DFT results

[PBE+rVV10L] HfTiV2O8 (space group Imm2): average DOS within approximately ±0.4 eV of the Fermi level = 0.330 states/eV per atom, spin polarisation in the vicinity of the Fermi level = 89.11 %, maximum spin magnetic moment on a single atom = 1.003 μB
[optB88-vdW] elpasolite Cs2LiYCl6 (space group Fm-3m): calculated lowest direct bandgap = 4.881 eV; vs observed: band gap 7.5 eV (estimate from optical spectroscopy)
[PBE] ordered Cd0.5Zn0.5S (space group P-4m2, no. 115): heat of formation = -0.7 eV atom⁻¹
[PBEsol] GeSe, sheet, +2.4% uniaxial strain along a shortest lattice vector (remark: doubtful): harmonic average of the effective mass of holes over crystal directions = 0.092 mₑ
[r2SCAN] wurtzite InSb, +1% (0001) biaxial strain: total energy per atom referenced to zero strain = 2.061 meV per atom, mean in-plane stress (negative in compression) = 0.915 GPa
[r2SCAN] TaSe2, nanosheet, strained -1.2% along both in-plane axes: electron work function = 5.5 eV
[PBE] NaNbO2 (space group P6_3/mmc, no. 194): atomic volume = 11 Å^3/atom; vs observed: volume 11.01 Å³/atom (diffraction)
[rev-vdW-DF2] CsAg2Cl3 (space group Cmcm, no. 63) (remark: doubtful): harmonic average of the effective mass of holes over crystal directions = 1.746 mₑ
[PBEsol] Ta3W3N4 (space group P4mm, no. 99), under uniaxial strain of -0.5% in the [110] direction: average DOS within approximately ±0.2 eV of the Fermi level = 0.284 states/eV per atom, total energy per atom referenced to zero strain = 0.633 meV per atom, stress along the uniaxial loading direction (positive for tension) = -3.424 GPa
[MS2] BaPbZr2O6 (space group P4mm, no. 99) (remark: doubtful): harmonic average of the effective mass of holes over crystal directions = 1.799 mₑ
[LDA] ordered Sn0.25Ge0.75 (space group P-3m1, no. 164) (remark: without LO-TO splitting): top zone-centre optical mode = 279 cm^-1
[LDA] AgCuPdAl (space group F-43m, no. 216) (remark: doubtful: it includes the strain energy of another functional's geometry): heat of formation = -0.4 eV atom⁻¹
[PBE] ZrSn3S8 (space group R-3m): calculated lowest direct bandgap = 0.737 eV
[r2SCAN] beta′-AgZn (space group Pm-3m), +2% biaxial strain in the (001) plane, other dimensions held: average DOS within approximately ±0.2 eV of the Fermi level = 0.239 states/eV per atom, average electron speed at the Fermi level = 14.59 10⁵ m/s, total energy per atom referenced to zero strain = 8.365 meV per atom, mean in-plane stress (negative in compression) = 4.154 GPa
[LDA] ordered SbOCl0.5Br0.5, nanosheet, in-plane uniaxial ε = +4.8%, ⊥ shortest lattice translation, other dimensions kept constant: calculated bandgap = 1.7 eV
[GW (G₀W₀@PBE)] rhombohedral KNbO3 (space group R3m, no. 160), under uniaxial strain of +2% in the [0001] direction: calculated bandgap = 4.0 eV
[LDA] VPt3S8 (space group P2/m, no. 10): total magnetic moment per atom = 0.1 Bohr magnetons per atom
[RPBE] zinc-blende HgSe (space group F-43m): atomic volume = 31 Å^3/atom; vs observed: volume 28.07 Å³/atom (diffraction)
[GLLB-SC] ordered Mg0.5Cd0.5S0.5Se0.5 (space group R3m, no. 160): calculated bandgap = 3.2 eV
[PBEsol] PdNi6 (space group Immm, no. 71): maximum distance from Ni to its first-shell neighbors = 2.799 angstrom
[PBEsol] HNiS2 (space group Cmcm, no. 63), lattice parameters set to HFeS2 values: mean nearest-neighbour distance = 1.915 angstrom, Ni-site bond length averaged over the 6 nearest neighbours = 2.236 angstrom
[GW (G₀W₀@PBE)] SnWO5 (space group Pm, no. 6): calculated bandgap = 1.5 eV
[PBEsol] AgCu3O2 (space group R-3m, no. 166): effective mass of electrons = 0.84 mₑ
[PBEsol] α-Zr: a = 3.178 angstrom, c-axis lattice parameter = 5.116 angstrom, mass density = 6.771 g/cm^3, mean nearest-neighbour distance = 3.148 angstrom; vs observed: a = 3.23, c = 5.14 Å (α), density 6.49 g/cm³ (hexagonal)
[MACE-MPA-0 (machine-learned potential)] ZrCu2Cd (space group Fm-3m, no. 225): K0 = 113 GPa
[PBEsol] ScLi2 (space group I4/mmm, no. 139) (remark: without LO-TO splitting): top zone-centre optical mode = 375 cm^-1
[vdW-DF] Hf2TiS6, sheet, +1% biaxial strain in its plane: CBM depth below vacuum = 5.7 eV
[PBEsol] K2MnS2 (space group Ibam, no. 72), under uniaxial strain of -0.8% in the [100] direction: total magnetic moment per atom = 1.0 Bohr magnetons per atom
[r2SCAN] TaGeSi (space group I4mm, no. 107), under uniaxial strain of -1% in the [110] direction: DOS at the Fermi level = 0.257 states/eV per atom, average electron speed at the Fermi level = 8.478 10⁵ m/s, total energy per atom referenced to zero strain = 1.846 meV per atom, stress along the uniaxial loading direction (positive for tension) = -3.933 GPa
[PBE] Ni4MnC2P (space group I4/mcm): atomic volume = 10 Å^3/atom
[rev-vdW-DF2] Sn3PtSe8 (space group P-3m1, no. 164), -0.8% (0001) biaxial strain: calculated bandgap = 0.0 eV
[LDA] Na2CdF2Cl2 (space group P4/mmm): harmonic average of the effective mass of holes over crystal directions = 0.893 mₑ